Calculated properties

| Compound | Symmetry | System | Functional | Remark | Result | lab value |
|---|---|---|---|---|---|---|
| MgZn2O3 | P3m1 | neutral Zn vacancy (site 2 of 2), under +0.75% of biaxial strain in the (0001) plane ({111} on the underlying cubic axes), 24-atom cell | HSE06 | - | calculated maximum bandgap in the neighbourhood of the Fermi energy 1.848 eV; calculated HOMO-LUMO energy gap ΔEHL 0.390 eV; total magnetization of the cell 2 Bohr magnetons; highest spin magnetic moment among all atomic sites 0.517 Bohr magnetons | MgZn2O3 (alloy, P63mc): band gap 3.99 eV (film, optical transmission) |
| GaSe | P-6m2 | sheet, 1 layer | LDA | - | electron affinity 3.9 eV | GaSe (phase not stated): electron affinity 3.35 eV |
| L12 Pd3Sn | Pm-3m | (111) surface, 6.9 Å film | PBE | doubtful: it includes the strain energy of another functional's geometry | E_surf 1.1 J m⁻² | - |
| Cu1 Sc1 Si1 | - | (10-10) film, roughly 11 angstroms thick, using the ordered phase's crystallographic axes, outermost scandium atoms replaced by lithium | PBE | - | work function 3.6 eV | - |
| zinc-blende AlP | - | neutral vacant P site (Va(P)), 54 atoms per supercell | PBE | - | average displacement of first-nearest-neighbor atoms away from the defect site -0.152 Å; maximum displacement of a host atom from its unrelaxed position 0.152 Å | - |
| Al1 I2 Ti5 | I4/mmm, No. 139 | - | PBE+D3(BJ) | - | unit cell dimension a 3.912 Å; cell length c 22.01 Å; density ρ 5.127 g/cm³; average nearest-neighbour interatomic distance 2.793 Å; mean interlayer distance 11.01 Å | - |
| MoWO6 | P4mm | - | HSE06@PBE | - | calculated maximum bandgap in the neighbourhood of the Fermi energy 1.793 eV; calculated HOMO-LUMO energy gap ΔEHL 1.793 eV | - |
| Ba2SrCa15 | C2/m | - | PBE | - | volume per atom 45 Å3/atom | - |